Calculated properties

Crystal; Space group; Case; Method; Volume [Å³ per atom]; lab value
TaNb2W4Mo; R-3m; -; HSE; 16.4; -
Fe3Ge; Fm-3m; (110) biaxial strain, ε = -1%; MACE-MPA-0 (machine-learned potential); 11.8; unstrained Fe3Ge (P63/mmc): volume = 12.21 Å³/atom (diffraction)
TiNbN2; P4/mmm; +1.6% biaxial strain in the (001) plane; vdW-DF-cx; 10.4; -
Pb4ZnS2Se3; R-3m; -; AM05+U; 25.2; -